Crystal, Space group, Case, Method, Remark, Result, expt.
germanane (germanium monohydride), "P3̄m1, trigonal", -, rev-vdW-DF2, -, electron effective mass 0.05 m_e, -
ordered Sn₀.₇₅Ge₀.₂₅O₂, "I4̄2m, tetragonal", -, revPBE, -, average volume per atom 11.7 Å³/atom, -
YCu, "Pm3̄m, cubic", -, DFT (PBE), -, ΔH_f -0.25 eV atom⁻¹, "formation enthalpy = -39 kJ/mol, or -0.2 eV/atom"
HfZrNbN3, P3m1, "(11-20) surface, 9.6 Å film", r2SCAN meta-GGA, -, N(E) within ~0.2 eV of E_F 0.392 states/eV per atom, -
Sr2ZnMoO6, I4/m, -, HSE06+D3(BJ), -, calculated widest gap in the density of states around E_F 3.645 eV; calculated occupied-unoccupied gap 3.645 eV, "band gap = 2.7 eV (powder, diffuse reflectance)"
Na₃AgIn₂, "Fd3̄m, cubic", "neutral Ag-site vacancy, 24-atom cell, chemical potentials of the pure elements", LAK, doubtful: it includes the strain energy of another functional's geometry, E_f 0.40 eV, -
ZrTi₂N₃, "P3̄m1, trigonal", "(101̄0) facet, t_film = 10.6 Å", r2SCAN meta-GGA, -, mean nearest-neighbour (NN) spacing 2.055 Å; film thickness t from the outermost nuclear positions 9.474 Å; minimum interatomic distance 1.948 Å, -
ZrSe2, Pca21, -, DFT (PBE), -, calculated E_g (direct) 0.770 eV, ZrSe2 (P-3m1): smallest direct gap = 1.61 eV
CoAg, P-6m2, "(11-20) surface, 6.6 Å film", DFT-LDA, -, E_vac − E_F 4.70 eV, -
BaSrZrTiO6, F-43m, -, SevenNet-0 (machine-learned potential), -, average volume per atom 13.8 Å³/atom, -
ordered Sc₀.₅In₀.₅N, -, "thin (010)-oriented layer, thickness ≈ 9 Å, Ga substituted for the outermost Sc", DFT (PBEsol), -, E_vac − E_VBM 4.70 eV, -
InGa3Sb4, P-43m, -, DFT (PBE), -, average volume per atom 31.9 Å³/atom, -
PtPdSi₂, "Pm, monoclinic", -, SCAN, doubtful: it includes the strain energy of another functional's geometry, ΔH_f -0.72 eV atom⁻¹, -
ordered Hf₀.₅Ti₀.₅Si₂, "C2/m, monoclinic", -, DFT (PBE), -, calculated bandgap energy 0.00 eV, -
VSiC₂, "R3m, rhombohedral", "Sc incorporated on the vanadium sublattice, substitution level 1/7", DFT (PBE), -, N(E) within ~0.4 eV of E_F 0.408 states/eV per atom, -
ordered Sn₀.₁₂₅Ge₀.₆₂₅Si₀.₂₅, "P3m1, trigonal", "neutral Ge-site vacancy (site 2 of 5), 32-atom cell, chemical potentials of the pure elements", DFT (PBE), -, E_f 2.31 eV, -
YSc₃Al₂N₆, "P3m1, trigonal", -, HSE06 hybrid DFT, -, calculated widest gap in the density of states around E_F 1.239 eV; calculated occupied-unoccupied gap 1.239 eV, -
InAl₂AsBi₂, "Cm, monoclinic", "(010) facet, t_film = 4.5 Å", DFT (PBEsol), -, E_vac − E_VBM 4.69 eV, -
K₄BePAs, "R3m, rhombohedral", "(112̄0) facet, t_film = 5.7 Å", RPBE+D3, -, E_vac − E_VBM 1.90 eV, -
GdScO3, Pnma, "(001) surface, 10.9 Å film", r2SCAN meta-GGA, -, net magnetic moment μ 1.40 μB/atom, -
GaAs, -, "(110) film, about 10 Å thick, with P for the outermost As", DFT-LDA, -, calculated bandgap energy 0.79 eV, -
Si₃C, "R3m, rhombohedral", "(112̄0) facet, t_film = 9.9 Å", DFT (PBE), -, E_vac − E_F 4.62 eV, -
ordered Mg₀.₅Zn₀.₅Ag₃, "P4/mmm, tetragonal", "Cd incorporated on the Mg sublattice, substitution level 1/4", r2SCAN meta-GGA, -, a 4.096 Å; unit cell dimension c 8.122 Å; average distance from the impurity site to the 12 nearest atoms 2.927 Å; volume change per atom 0.414 %, -
TaNb₂N₃, "P6̄m2, hexagonal", "(112̄0) facet, t_film = 8.8 Å", r2SCAN meta-GGA, -, surface energy 3.29 J m-2, -
aluminum arsenide (AlAs), -, "Si incorporated on the Al sublattice, substitution level 1/16", LAK, doubtful: it includes the strain energy of another functional's geometry, energy of substitution 2.52 eV, -
Pb₃Ti₂SnO₉, "P4mm, tetragonal", "neutral Sn-on-Pb antisite (8-fold site), 30-atom supercell", DFT (PBEsol), -, average outward displacement of the defect's nearest neighbors -0.020 Å; max. displacement of host atoms 0.037 Å, -
yttrium hexaboride (YB₆), "Pm3̄m, cubic", -, DFT (PBE), -, N(E) within ~0.4 eV of E_F 0.122 states/eV per atom, -
ordered Hf₀.₅Zr₀.₅S₂, "P2/m, monoclinic", "two-dimensional structure, N = 2 layers", HSE06@PBE, -, E_vac − E_VBM 6.88 eV, -
Ti2Pt2GeSi, P-4m2, "neutral Ti vacancy (site 1 of 2), under -0.75% of biaxial strain in the (001) plane, 48-atom cell", DFT (PBE), doubtful, M_tot per cell 1.945 μ_B, -
CaBGeP, "P4/nmm, tetragonal", "(100) facet, t_film = 6.0 Å", DFT (PBEsol), -, mean nearest-neighbour (NN) spacing 2.212 Å; film thickness t from the outermost nuclear positions 4.394 Å; minimum interatomic distance 1.822 Å, -
GeSiN₂O, "Cm, monoclinic", -, DFT (PBEsol), -, low-frequency dielectric constant 6.9, -
WMoSeTe₃, "P3m1, trigonal", "neutral Te-site vacancy (site 1 of 3), 24-atom supercell", rev-vdW-DF2, -, average outward displacement of the defect's nearest neighbors -0.092 Å; max. displacement of host atoms 0.120 Å, -